Calculations on Si substituting for B (site 1 of 2) in BS2 (space group P21/c) (1 in 16) with r2SCAN+D3(BJ) yield a total spin moment per cell of 1 Bohr magnetons and a largest local spin magnetic moment μ_spin of 0.135 Bohr magnetons. With DFT-r2SCAN, we obtain for a neutral indium vacancy (4-fold site) in BaIrPdIn₂ (space group P4/nmm) (periodic cell with 30 atoms) a DOS within ~0.4 eV of E_F of 0.475 states/eV per atom. Calculations on K₂BaSnI₆ (space group R3) with DFT-r2SCAN yield a unit-cell edge length a of 8.697 Å and a c-axis lattice parameter of 22.50 Å. Calculations on the (110) face of Ti₂WAl (space group Fm3̄m) (11.1-Å-thick slab) with HSE12 yield a DOS within ~0.2 eV of E_F of 0.552 states/eV per atom. Calculations on Pb₂Sb₂O₄ICl (space group Amm2) with r2SCAN+rVV10 yield a formation energy per atom of -1.41 eV atom⁻¹. Calculations on a neutral tin-on-selenium antisite defect (site 1 of 4) in SnPtSe₄ (space group P3̄m1) (periodic cell with 48 atoms) with rVV10 yield a DOS within ~0.4 eV of E_F of 0.277 states/eV per atom. With PET-OMAD-S (machine-learned potential), we obtain for thallium at the cadmium position in orthorhombic cadmium diphosphide (1 out of 8) a substitution energy of 0.95 eV. With DSH, we obtain for HfH₂S₂ (space group C2/m) a theoretical band gap of 2.57 eV. Calculations on an ultrathin sheet of Ni₂Se₃S (space group C2/m) (1-layer slab) with HSE06+D3(BJ) yield an ionization energy of 5.33 eV. Calculations on germanium at the gallium position in Co₃GaC (space group Pm3̄m) (1 out of 7) with DFT-PBEsol yield a substitution energy of 0.58 eV. With DFT (LDA), we obtain for the (11-20) surface of SnGe3Se3Te (space group R3m) (4.0 Å film) an electron affinity χ of 4.16 eV. With DFT-r2SCAN, we obtain for the (0001) face of VPd₃ (space group P6₃/mmc) (4.4-Å-thick slab) a γ_surf of 1.61 J/m^2. With DFT (LDA), we obtain for the (100) face of NpPd₂Ge₂ (space group I4/mmm) (4.1-Å-thick slab) a vacuum work function of 4.52 eV. With DFT-HSE06, we obtain for Cd₂Si₂As₃P (space group C2) (remark: doubtful: it includes the strain energy of another functional's geometry) a formation energy per atom of -0.22 eV atom⁻¹. With DFT-PBEsol, we obtain for manganese at the nickel position (site 1 of 2) in BaNi₄O₈ (space group R3̄m) (1 out of 8) a substitution energy of -2.89 eV. Calculations on ZrHfO₄ (space group I4₁/a) with DFT-r2SCAN yield a polycrystalline shear modulus in the Voigt-Reuss-Hill approximation of 68.57 GPa, a Young's modulus E in the Hill approximation of 184.3 GPa, an elastic tensor component C11 of 493.4 GPa, an elastic tensor component C12 of 136.8 GPa, an elastic tensor component C13 of 66.08 GPa and an elastic tensor component C33 of 313.5 GPa. With OFR2, we obtain for Nb₂MoAl₃N₆ (space group P3m1) a DOS within ~0.4 eV of E_F of 0.487 states/eV per atom. With r2SCAN+rVV10, we obtain for Mn substituting for Ni (site 3 of 7) in IrNi7GeSi7 (space group Pm) (14.3% Mn) a DOS within ~0.4 eV of E_F of 0.271 states/eV per atom. Calculations on the (101̄0) face of Y₆GaSn₂ (space group P6̄2m) (21.3-Å-thick slab) with r2SCAN+SOC yield a vacuum work function of 2.95 eV. Calculations on the (11-20) surface of CuIrS2 (space group R-3m) (14.3 Å film) with OFR2 (remark: doubtful: it includes the strain energy of another functional's geometry) yield a γ_surf of 1.07 J/m^2. With DFT-r2SCAN, we obtain for sodium bifluoride (space group Pnnm) (remark: doubtful) a hole effective mass (harmonic mean over directions) of 7.018 m₀. Experiment gives Cu2ZnSnSe4 (I-42m) a volume of 22.93 Å³/atom (diffraction). With DFT-r2SCAN, we obtain for CZTSe (space group C2) a volume of 23.1 Å3/atom. With DFT-HSE06, we obtain for phosphorus at the silicon position (site 1 of 3) in GeSi₅C₅Sn (space group P3) (1 out of 15) (remark: doubtful: it includes the strain energy of another functional's geometry) a substitution energy of 1.96 eV. Calculations on the (001) surface of Ti3Rh (space group Cmcm) (17.5 Å film) with rev-vdW-DF2 yield a vacuum work function of 4.36 eV. With DFT-r2SCAN, we obtain for Ni₄Pd₃Al (space group Fmmm) a net magnetization of 0.36 μB/atom. With DD-RSH-CAM, we obtain for a neutral sulfur vacancy (next to 1 Cd and 3 Zn) in Cd₂Zn₃S₂Te₃ (space group R3m) (periodic cell with 30 atoms) a theoretical maximum bandgap in the neighbourhood of the Fermi energy of 2.140 eV and a theoretical HOMO-LUMO energy gap ΔE_HL of 2.140 eV. Calculations on indium at the zirconium position in Zr₄Co₇Ge₆ (space group Im3̄m) (1 out of 8) with DFT-r2SCAN yield a DOS within ~0.4 eV of E_F of 0.514 states/eV per atom. Calculations on chlorine at the tellurium position (site 1 of 3) in Zr₅Te₆ (space group P3̄m1) (1 out of 18) with r2SCAN-L yield a DOS within ~0.4 eV of E_F of 0.614 states/eV per atom. Calculations on Ta₂Ge (space group I4/mcm) with DFT (LDA) yield a DOS within ~0.4 eV of E_F of 0.616 states/eV per atom. With HSE06+D3(BJ), we obtain for the (110) surface of Ca2AuN (space group Cmcm) (10.3 Å film) an ionization energy of 2.67 eV. Calculations on Mn2Co3Si (space group Cmmm) with DFT-r2SCAN (remark: without LO-TO splitting) yield a highest optical phonon frequency at Γ of 362 cm-1. Calculations on Pb substituting for Pd in B2 PdCu (space group Pm-3m) (1 in 16) with r2SCAN+SOC (remark: doubtful: it includes the strain energy of another functional's geometry) yield a substitution energy of 0.23 eV.